Computed values

formula; space group; case; theory; volume per atom [Å3/atom]; measured
ZrNb2N3; P-3m1; -; r2SCAN meta-GGA; 11; -
CsCl-type RuAl; -; at p = 2.5 GPa; DFT-LDA; 13; RuAl (Pm-3m) at ambient pressure: volume = 13.39 Å³/atom (diffraction)
ordered CdS0.5Te0.5; P3m1; -; DFT (PBEsol); 29; -
Li2NbAsO6; R3; -; DFT (PBE); 11; -
SiO2; P6322; (11-20) biaxial strain, ε = +0.75%; DFT (PBE); 16; unstrained SiO2 (P3221): volume = 12.56 Å³/atom (diffraction)
CuAlO2; P4/mmm; at 12 GPa; PET-MAD-S 1.6 (machine-learned potential); 10; CuAlO2 (R-3m) at ambient pressure: volume = 10.04 Å³/atom (diffraction)
Nb2AlC MAX phase; P63/mmc; -; DFT (PBE); 15; -
Fe; I4/mmm; -; DFT (PBE); 11; Fe (Im-3m): volume = 11.73 Å³/atom (diffraction)
RuRh; R-3m; -; DFT (PBEsol); 13; -
Ag6ZnSi; Pmm2; (001) biaxial strain, ε = +1.5%; r2SCAN meta-GGA; 17; -
Sr2BiTaO6; Pmm2; at 4 GPa; DFT (PBEsol); 16; -
ThCr2Si2-type BaRh2As2; I4/mmm; -; PW91; 22; -